GeS2 (I-42d, #122), uniaxial strain ε = +1% along [110] by HSE06@PBE => calculated min. direct gap 3.604 eV
SnGeSe4 (P-3m1) by DFT (PBE) (remark: doubtful: the gap is so narrow that the bands may be crossed or inverted) => calculated min. direct gap 0.463 eV
CuPt-ordered In0.5Ga0.5P, ε_biax = -2.4% in the (10-10) plane by HSE06@PBE => calculated min. direct gap 1.244 eV; vs lab value: unstrained In0.5Ga0.5P (CuPt-ordered, R3m): band gap 1.85 eV (298 K, ordered alloy, smallest gap observed)
HfTiO4 (P-4m2) by HSE03 => calculated min. direct gap 3.745 eV
ordered Mg0.5Cd0.5Te (P3m1, #156) by WC => calculated min. direct gap 1.320 eV
CuSbS2 (C2/c, #15) by HSE06 hybrid DFT => calculated min. direct gap 1.882 eV; vs lab value: CuSbS2 (phase not stated): smallest direct gap 1.69 eV (4 K, optical absorption)
Ba2CaB2O6 (C2/m), -3% biaxial strain in the (001) plane by HSEsol => calculated min. direct gap 5.728 eV
petedunnite (ZnCaSi2O6) (C2/c, #15) by PBE0@PBE => calculated min. direct gap 7.263 eV
monoclinic HfO2 (P21/c) by DFT (PBE) => calculated min. direct gap 4.277 eV; vs lab value: smallest direct gap 5.61 eV (monoclinic, powder, 300 K, diffuse reflectance)
ordered Na0.75Li0.25Br (P-43m, #215) by HSE06@PBE => calculated min. direct gap 5.423 eV
CuAuRb6O2 (P-6m2, #187) by PBE+D4 => calculated min. direct gap 1.022 eV
In2GaAlP4 (P-4m2) by HSE06@PBE => calculated min. direct gap 2.054 eV